| compound | space group | functional | largest share of its atoms other than O and H that dissolve or leave as gas at pH 1 from −0.7 to 0.7 V [%] | volume of the solids with oxygen that it turns into where it is least stable at pH 1 from −0.7 to 0.7 V, over its own | largest driving force to decompose in water at pH 1 from −0.7 to 0.7 V [eV per atom] |
|---|---|---|---|---|---|
| chalcopyrite CGSe | - | a Pourbaix diagram (r²SCAN+rVV10, with tabulated energies of ions and oxides) | 100 | 0.0 | 0.72 |
| Bi2TeSe2 | R3m | a Pourbaix diagram (r²SCAN+rVV10, with tabulated energies of ions and oxides) | 100 | 0.0 | 0.58 |
| tetradymite-type Bi2Te2Se | R-3m | a Pourbaix diagram (r²SCAN+rVV10, with tabulated energies of ions and oxides) | 100 | 0.0 | 0.73 |
| orthorhombic diantimony triselenide | #62 | a Pourbaix diagram (r²SCAN+D4, with tabulated energies of ions and oxides) | 100 | 0.0 | 0.99 |
| PdK2Se2 | #71 | a Pourbaix diagram (r²SCAN, with tabulated energies of ions and oxides) | 80 | 0.0 | 0.72 |
| bismuth oxyselenide (Bi2O2Se) | #139 | a Pourbaix diagram (r²SCAN+rVV10, with tabulated energies of ions and oxides) | 100 | 0.0 | 1.02 |
| Cd3HgTe4 | #215 | a Pourbaix diagram (r²SCAN+rVV10, with tabulated energies of ions and oxides) | 100 | 0.0 | 0.92 |
| BiSbTe3 | #160 | a Pourbaix diagram (r²SCAN+D4, with tabulated energies of ions and oxides) | 80 | 0.5 | 1.19 |
| TlGaSe2 | I4/mcm | a Pourbaix diagram (r²SCAN, with tabulated energies of ions and oxides) | 100 | 0.0 | 0.76 |
| Hg2GeSe4 | #82 | a Pourbaix diagram (r²SCAN+rVV10, with tabulated energies of ions and oxides) | 71 | 0.0 | 0.85 |
| NbCuO3 | #12 | a Pourbaix diagram (r²SCAN, with tabulated energies of ions and oxides) | 50 | 0.0 | 0.53 |